Compound, Symmetry, Case, Theory, Remark, Result, lab value
strontium manganese trioxide, Pm-3m, with the lattice vectors of SrVO3, r2SCAN, -, theoretical E_g 0.00 eV, "SrMnO3 (4H hexagonal perovskite, P63/mmc): band gap = 2.5 eV (film, UV-Vis transmission)"
LiPdIn2, Fm-3m, -, PBEsol, -, density of states N(E) averaged over approximately E_F ± 0.2 eV 0.265 states/eV per atom; average Fermi velocity 10.36 10⁵ m/s, -
InGa3Al2P6, P3m1, -, PBE, -, V/N 21.7 Å³ per atom, -
β-tin elemental silicon, -, -, WC, -, density of states N(E) averaged over approximately E_F ± 0.2 eV 0.352 states/eV per atom; average Fermi velocity 12.81 10⁵ m/s, -
rock-salt cadmium(II) sulfide, -, -, PBE+D3(BJ), -, D_calc 5.997 g/cc; mean nearest-neighbour distance 2.715 Å; lattice parameter a 5.429 Å; smallest separation between any cadmium atom and another atom 2.715 Å, "a = 5.464 Å (powder); CdS (phase not stated): density = 4.82 g/cm³ (single crystal, hexagonal, class 6mm)"
half-Heusler LuNiBi, -, -, MACE-MPA-0 (machine-learned potential), -, polycrystalline longitudinal sound velocity 3.789 km s⁻¹; isotropic aggregate V_S 2.097 km s⁻¹; Debye temperature from elastic wave velocities 248.7 K, -
AlBiO4, I-4, -, MACE-MPA-0 (machine-learned potential), -, formation energy per atom -1.63 eV atom⁻¹, -
lead zirconium oxide, P4mm, with the lattice vectors of PbTiO3, rev-vdW-DF2, -, bulk modulus B_0 215 GPa, "PbZrO3 (orthorhombic (I), Pbam): bulk modulus = 154 GPa (Birch-Murnaghan fit with K' fixed at 4, high-pressure X-ray diffraction)"
rhombohedral indium sesquioxide, -, (0001) plane strained biaxially by +1%, PBEsol, -, out-of-plane strain ε_⊥ for the (0001) orientation -1.070 %, -
LaFe4P12, Im-3, (001) plane strained biaxially by +0.75%, r²SCAN+rVV10, -, V/N 14.0 Å³ per atom, unstrained LaFe4P12 (Im-3): volume = 14.13 Å³/atom (diffraction)
PbSrNb2O6, P4/mmm, -, r²SCAN+rVV10, -, theoretical E_g 0.00 eV, -
HfTiSi4, Amm2, +3% biaxial strain in the (001) plane, PET-OMat-S (machine-learned potential), -, V/N 16.0 Å³ per atom, -
ScInGaN3, Cm, +1.6% biaxial strain in the (100) plane, PBEsol, -, V/N 13.8 Å³ per atom, -
R8 germanium, -, (0001) plane strained biaxially by +3%, GFN1-xTB (tight binding), -, V/N 23.3 Å³ per atom, "unstrained Ge (Fd-3m): volume = 22.64 Å³/atom (298 K, diffraction)"
bcc niobium metal, -, -, PBEsol, -, density of states N(E) averaged over approximately E_F ± 0.2 eV 1.479 states/eV per atom; average Fermi velocity 5.731 10⁵ m/s, -
wurtzite cadmium(II) selenide, P63mc, -, LDA, -, theoretical E_g 0.46 eV, band gap = 1.8 eV (0 K)
VFeTiO5, Cm, -, PBEsol, -, D_calc 4.437 g/cc; mean nearest-neighbour distance 1.883 Å; lattice parameter a 9.751 Å; b 3.595 Å; c-axis lattice parameter 10.02 Å; conventional unit cell angle β 90.00 degrees, -
Li2TaNbO6, R3, -, PBEsol, -, theoretical E_g 3.48 eV, -
MoSeTe, Pm, under uniaxial strain of +1.5% in the [001] direction, PBEsol, -, theoretical direct band gap 0.838 eV, -
PbNbCSn, P3m1, -, PET-OMat-S (machine-learned potential), -, lowest q = 0 optical phonon frequency ν_opt (minus sign if imaginary) 50.12 cm^-1, -
NaLiAs2F12, R-3m, -, WC, -, theoretical E_g 4.84 eV, -
titanium(III) bromide, -, "two-dimensional (2D) nanosheet, biaxial strain ε_∥ = -1.5%", PET-OMat-S+D3(BJ) (machine-learned potential), -, strain energy 2.361 meV/atom; average in-plane stress (tensile positive) -0.626 N/m, -
TiV3O8, Cmmm, -, PW91, doubtful: it includes the strain energy of another functional's geometry, ΔE relative to the Immm configuration -1.205 meV/atom, -
Zr6MnTe2, P-62m, "(10-10) in-plane biaxial strain of +3%, no out-of-plane cell relaxation", PBE, -, net spin moment 0.20 Bohr magnetons per atom, -